When NbI5 (space group P-1) is calculated with r2SCAN+D4, the volume is 39.8 Å³/atom. Measurements on it find a volume of 37.95 Å³/atom (diffraction).
When ZrCd (space group P4/nmm) is calculated with r2SCAN, the volume is 21.8 Å³/atom.
We ran r2SCAN+U on Fe13Mo3O24 (space group P-3m1) and found that its volume is 11.2 Å³/atom.
We ran r2SCAN on zinc-blende magnesium selenide and found that its volume is 26.3 Å³/atom.
We ran r2SCAN on Fe2TaIn (space group Fm-3m) (spin polarisation off) and found that its volume is 14.0 Å³/atom.
When LuPb3 (space group Pm-3m) is calculated with r2SCAN, the volume is 28.1 Å³/atom.
We ran PBE on LuB3O6 (space group Ibam) and found that its volume is 9.8 Å³/atom.
We ran r2SCAN+rVV10 on Ba3P2Se8 (space group P-3m1) and found that its volume is 29.0 Å³/atom.
We ran r2SCAN on RhIrO4 (space group P-421m) and found that its volume is 10.5 Å³/atom.
When ScWO4 (space group Cmmm) is calculated with r2SCAN+U, the volume is 11.7 Å³/atom.
When P2H4S2 (space group C2/c) is calculated with r2SCAN+D4, the volume is 17.6 Å³/atom.
We ran r2SCAN on ordered Sr0.5Ca0.5Co2As2 (space group Cmmm) and found that its volume is 17.3 Å³/atom.
When TiReB4 (space group P63mc) is calculated with PBE, the volume is 9.0 Å³/atom.
We ran r2SCAN+U on Rb2CaFeF6 (space group Immm) and found that its volume is 16.0 Å³/atom.
When DySCl (space group P21/c) is calculated with r2SCAN, the volume is 24.5 Å³/atom.
We ran r2SCAN+U on CaFe11O16 (space group P1) and found that its volume is 11.2 Å³/atom.
When Zn3Ga2Te2O12 (space group P1) is calculated with r2SCAN, the volume is 11.7 Å³/atom.
When TlLu6Sc5O18 (space group Pc) is calculated with HSE06, the volume is 12.3 Å³/atom.
When AuBrF (space group C2/m) is calculated with r2SCAN, the volume is 22.5 Å³/atom.
We ran r2SCAN+rVV10 on BiCd2I7 (space group R-3) and found that its volume is 44.4 Å³/atom.
We ran r2SCAN on Li2CaSi (space group P63/mmc) and found that its volume is 22.0 Å³/atom.
When Na2LiNb2O6 (space group R-3) is calculated with r2SCAN, the volume is 11.9 Å³/atom.
We ran r2SCAN+rVV10 on tricalcium dibismuthide (space group Cmc21) and found that its volume is 34.1 Å³/atom.
When Heusler YCu2In is calculated with PBE, the volume is 18.4 Å³/atom. In experiments on it, the volume is 17.98 Å³/atom (diffraction).